Calculated properties

[SCAN] MnSe2 (P63/mmc) (remark: not the ground state): net magnetic moment = 1.0 μB per atom [measured: MnSe2 (P-3m1): saturation moment per atom 1.3 μB (monolayer, film, approximate, MBE-grown on GaSe-seeded GaAs)]
[DFT-r2SCAN] PtNi5 (P4/mmm, no. 123), on the lattice of CoNi5: net magnetic moment = 0.6 μB per atom
[DFT-PBEsol] Ti3Co2Cu (P4/mmm): net magnetic moment = 0.0 μB per atom
[vdW-DF-cx+U] MnSc2S2Se2 (P1, no. 1): net magnetic moment = 0.7 μB per atom
[DFT-r2SCAN] MnHfBr6 (R-3, no. 148), on the lattice of MnPtBr6: net magnetic moment = 0.0 μB per atom
[DFT-PBEsol] MnFe2Al (Fm-3m, no. 225) (remark: not the ground state): net magnetic moment = 0.5 μB per atom [measured: saturation moment per atom 0.395 μB (magnetization)]
[DFT-PBEsol] Mn2Ge2STe3 (R3m, no. 160) (remark: not the ground state): net magnetic moment = 1.2 μB per atom
[DFT-r2SCAN] FeC2N2S2 (C2/m, no. 12), +0.75% uniaxial strain along [100] (remark: not the ground state): net magnetic moment = 0.6 μB per atom
[DFT-HSE06] antiperovskite Mn3HgN (Pm-3m) (remark: not the ground state): net magnetic moment = 2.4 μB per atom
[DFT-r2SCAN] NaOsF6 (R-3, no. 148): net magnetic moment = 0.4 μB per atom
[DFT-PBEsol] ScMnPb (P63/mmc, no. 194): net magnetic moment = 0.9 μB per atom
[r2SCAN+rVV10] CaFe2HfO6 (R3, no. 146) (remark: not the ground state): net magnetic moment = 1.0 μB per atom
[BLYP] Zr2Nb2CoIrSi4 (C222, no. 21): net magnetic moment = 0.1 μB per atom
[HSE12s] Sr2AuCoSi2 (P-4m2, no. 115) (remark: not the ground state): net magnetic moment = 0.3 μB per atom
[BEEF-vdW] FeAlH6 (R-3, no. 148): net magnetic moment = 0.1 μB per atom
[GAM] Fe4Ir (I4/m, no. 87): net magnetic moment = 2.5 μB per atom
[PBEsol+SOC] Ni3Pd (Fmmm, no. 69): net magnetic moment = 0.6 μB per atom [measured: Ni0.75Pd0.25 (alloy, Fm-3m): saturation moment per atom 0.59 μB]
[r2SCAN+rVV10] CuBi2CrO6 (C2/m, no. 12): net magnetic moment = 0.3 μB per atom
[DFT-HSE06] Pb2MnTeO6 (Fm-3m, no. 225) (remark: not the ground state): net magnetic moment = 0.5 μB per atom
[r2SCAN+SOC] MnHgSeTe (P3m1, no. 156) (remark: not the ground state): net magnetic moment = 1.2 μB per atom
[r2SCAN+SOC] TaCo2Ni (P4/mmm), on the lattice of TaRh2Ni: net magnetic moment = 0.2 μB per atom
[DFT-PBEsol] BaCu3O4 (Cmmm, no. 65), +3% uniaxial strain along [001]: net magnetic moment = 0.1 μB per atom
[DFT-HSE06] Mg6NbV2Pb3 (C2/m, no. 12): net magnetic moment = 0.3 μB per atom
[PBEsol+SOC] Co4Ni3Pt3Cu2 (I4/mmm, no. 139): net magnetic moment = 0.8 μB per atom
[MGGAC] NbNi2Cu (P4/mmm, no. 123), on the lattice of NbIr2Cu: net magnetic moment = 0.5 μB per atom
[DFT-PBEsol] Ru2Al (P-3m1, no. 164), on the lattice of Cu2Al: net magnetic moment = 0.3 μB per atom
[DFT-HSE06] CrIr5 (Cmmm, no. 65): net magnetic moment = 0.2 μB per atom
[vdW-DF-C09] BaMn2Sb2 (I4/mmm, no. 139), +3% uniaxial strain along [100], other dimensions held (remark: not the ground state): net magnetic moment = 1.5 μB per atom
[PBEsol+SOC] PrGaSe2 (Pm, no. 6): net magnetic moment = 0.5 μB per atom
[DFT-PBEsol] ZrTi2CuCd2 (I4/mmm, no. 139), on the lattice of ZrTi2CuIn2: net magnetic moment = 0.1 μB per atom
[rMS-RPBEl] TaCo3 (Pmmn): net magnetic moment = 0.8 μB per atom
[r2SCAN-L] CoMn3B2 (Fmm2, no. 42), on the lattice of PdMn3B2: net magnetic moment = 1.6 μB per atom